Computed values

* Ba2ZnGa in Imm2: r2SCAN E_f -0.3 eV atom⁻¹
* ZnPb3S4 in R-3m: BEEF-vdW (remark: doubtful: it includes the strain energy of another functional's geometry) E_f -0.6 eV atom⁻¹
* H4CoO2F2 in C2/m: r2SCAN+rVV10 E_f -1.5 eV atom⁻¹
* C24H15F6O8BiS8 in P-1: r2SCAN+rVV10 E_f -0.5 eV atom⁻¹
* La3Zn4Si2 in P-62m: PBEsol E_f -0.5 eV atom⁻¹
* Ru4Co2MnNi in Amm2: PBEsol E_f 0.1 eV atom⁻¹
* 1T-tantalum(IV) sulfide in P-3m1: r2SCAN+D3(BJ) E_f -1.3 eV atom⁻¹; vs expt.: TaS2 (P63/mmc): formation enthalpy = -354 kJ/mol, or -1.223 eV/atom (powder, Kubaschewski's thermochemical tables)
* Li2Al2Se3Te in Pm: r2SCAN+D3(BJ) (remark: doubtful: it includes the strain energy of another functional's geometry) E_f -0.9 eV atom⁻¹
* SiSe2 (silicon(IV) selenide) in P2_1/c: r2SCAN+rVV10 (remark: doubtful: it includes the strain energy of another functional's geometry) E_f -0.5 eV atom⁻¹; vs expt.: SiSe2 (phase not stated): formation enthalpy = -177.6 kJ/mol (single crystal, 298.15 K, fluorine combustion calorimetry)
* tetragonal palladium(II) sulfide: SevenNet-l3i5 (machine-learned potential) E_f -0.4 eV atom⁻¹; vs expt.: formation enthalpy = -75 kJ/mol
* Ga2TeS in P-6m2, P3m1-type order, 0% pairs of dissimilar atoms: PBEsol+D3(BJ) (remark: doubtful: it includes the strain energy of another functional's geometry) E_f -0.4 eV atom⁻¹
* Ag4In3Sn3 in P2/c: N12 (remark: doubtful: it includes the strain energy of another functional's geometry) E_f 0.0 eV atom⁻¹